Computed values

[SevenNet-0 (machine-learned potential)] PdPb4 (space group Ccce): V/N = 29 A^3/atom
[PBE+D3(BJ)] selenium (space group C2, #5): V/N = 24 A^3/atom; vs expt.: Se (P21/c): volume 30.13 Å³/atom (diffraction)
[DFT-PBE] TaW (space group Pm-3m), (110) surface, 4.6 Å film: theoretical energy gap = 0.0 eV
[DFT-PBE] WMoSi4 (space group C2/m), (100) surface, 15.6 Å film: mean density of states in a window of roughly ±0.2 eV centred on E_F = 0.293 states/eV per atom
[DFT (LDA)] CuAu-ordered GaAlAs2 (space group P-4m2, #115), neutral As antisite on the Ga site, 64-atom supercell: average outward relaxation of the first-neighbor shell around the defect = 0.138 angstrom, maximum host-atom displacement = 0.138 angstrom
[DFT-PBEsol] Na3LiS4 (space group P3m1), N substituting for S (site 4 of 8), 4.17% N: a = 4.327 angstrom, c lattice constant = 19.82 angstrom, avg. dopant–NN distance = 1.684 angstrom, volumetric strain based on volume per atom = -1.440 %
[PBE+D3(BJ)] YLuCl6 (space group C2, #5), 2D sheet, 2-layer-thick film: energy of cleavage = 0.2 J/m2
[DFT-PBEsol] SnGeS3Se (space group P1, #1): direction-averaged optical dielectric constant = 6.521, n_∞ (orientational average) = 2.554
[PBE+D3(BJ)] HfZr2Se6 (space group P-3m1, #164), neutral Hf vacancy, 36-atom supercell (remark: doubtful: the moment doesn't fit the electron count, so bands are partly filled on this k-mesh): total spin magnetic moment of the cell = 1.748 Bohr magnetons, maximum spin magnetic moment on a single atom = 0.180 Bohr magnetons
[HSE06@PBE] MgBe3O4 (space group Cm, #8), (010) slab, film thickness 5.7 Å: ionisation energy = 7.4 eV
[PBEsol+D3(BJ)] Cd2HgCl6 (space group C2/m) (remark: doubtful: it includes the strain energy of another functional's geometry): enthalpy of formation = -1.0 eV per atom
[DFT-PBEsol] WIr2 (space group Fd-3m): enthalpy of formation = 0.3 eV per atom
[DFT-PBEsol] RuFe2 (space group Fmmm, #69), (100) slab, film thickness 5.7 Å: magnetic moment per atom = 1.8 μB/atom
[MACE-MPA-0+D3(BJ) (machine-learned potential)] zirconia (space group P42/nmc, #137), (100) slab, film thickness 9.0 Å: γ_surf = 1.6 J/m2; vs expt.: ZrO2 (tetragonal, P42/nmc): mean surface energy 0.9 J/m² (powder, nanostructure, surface enthalpy, nanocrystalline, area from XRD crystallite size, oxide melt solution calorimetry)
[DFT-PBE] TaW2 (space group Fmmm, #69), (001) slab, film thickness 6.8 Å: mean density of states in a window of roughly ±0.2 eV centred on E_F = 0.886 states/eV per atom
[PBE0@PBE] HfZrS4 (space group C2/m): theoretical energy gap = 2.3 eV
[DFT (LDA)] Ga3NAs2 (space group Imm2, #44), (100) slab, film thickness 5.7 Å: ionisation energy = 5.3 eV
[DFT-PBEsol] Pb2STe (space group R-3m, #166), (11-20) slab, film thickness 4.4 Å: EA = 3.4 eV
[DFT-PBEsol] SnGeSi2O8 (space group C2/m), neutral O vacancy (next to 1 Ge, 1 Si and 1 Sn), 36-atom cell: average outward relaxation of the first-neighbor shell around the defect = -0.049 angstrom, maximum host-atom displacement = 0.228 angstrom
[DFT-PBE] C54 titanium disilicide (space group Fddd, #70), (010) slab, film thickness 10.3 Å: E_vac − E_F = 4.6 eV; vs expt.: TiSi2 (Fddd): work function 3.95 eV
[SCAN] 4H-tin disulfide (space group P63mc, #186), 2D sheet, 2-layer-thick film: ionisation energy = 7.0 eV; vs expt.: SnS2 (P-3m1): ionisation energy 6.44 eV (single crystal, 300 K, slight surface contamination, possible band bending, XPS)
[PET-OMat-S (machine-learned potential)] Hf2ZrC3 (space group P-3m1, #164), (10-10) slab, film thickness 11.4 Å: γ_surf = 3.6 J/m2
[PBE+D3] LiMgH3 (space group R3c), (11-20) surface, 5.0 Å film: ionisation energy = 5.4 eV
[PBE+D3(BJ)] ReSSe (space group P-3m1, #164), 2D sheet, 1L (remark: doubtful): E_vac − E_F = 4.3 eV